NaMnFeF6 (P321): calculated and measured properties

Lattice constant a: calculated: PBE+U 9.19 Å | lab: 9.021 Å (2 K, neutron powder diffraction); 9.042 Å (trigonal)
Lattice constant c: calculated: PBE+U 5.08 Å | lab: 4.995 Å (trigonal)